crystal & symmetry & system & experimental value & theory & calculated band gap [eV] \\
\hline
SnO & Pmn21 & -1.5% biaxial strain in the (100) plane & unstrained SnO (P4/nmm): band gap 0.7 eV & HSE06+D3(BJ) & 1.71 \\
TaCoAg & Cmcm & uniaxial [010] strain of -1.6% & - & r2SCAN & 0.00 \\
Ga4NAs3 & Cm & strained +2.25% in shear between [010] and [100] & - & MS0 & 0.00 \\
CaCdPH & P63mc & +2% isotropic strain within the (0001) plane & - & DD-RSH-CAM & 2.02 \\
Te3As4 & R-3m & +1.5% uniaxial strain along [0001] & - & r2SCAN+D3(BJ) & 0.00 \\
wolframite-type MgWO4 & P2/c & - & band gap 4.06 eV (wolframite, monoclinic) & GW (G0W0 from r2SCAN) & 5.36 \\
NaSnTe2 & I4/mcm & - & - & PBEsol & 0.00 \\
Ti4GeC2P & P-6m2 & +1% [11-20] uniaxial strain, lateral dimensions fixed & - & MS-B86bl & 0.00 \\
PNO2Cl6 & C2/m & - & - & mBEEF & 0.99 \\
ScTaMn4 & P4/mmm & - & - & PBEsol & 0.00 \\
Cd3ZnSe3Te & Pmm2 & - & - & HSE06 & 1.46 \\
CsKTi2O12I2 & C2 & +0.8% isotropic strain within the (001) plane & - & vdW-DF2 & 1.99 \\
Ca4Sb2S & I-42d & +0.5% isotropic strain within the (001) plane & - & r2SCAN & 1.53 \\
BaMg2Pd & Cmcm & - & - & PBEsol & 0.00 \\
ZrTi2MoZn2 & Cmmm & uniaxial [001] strain of +3% & - & LDA & 0.00 \\
Ta4Co7Ag & R-3m & -3% uniaxial strain along [1-100], other dimensions held & - & HSEsol & 0.00 \\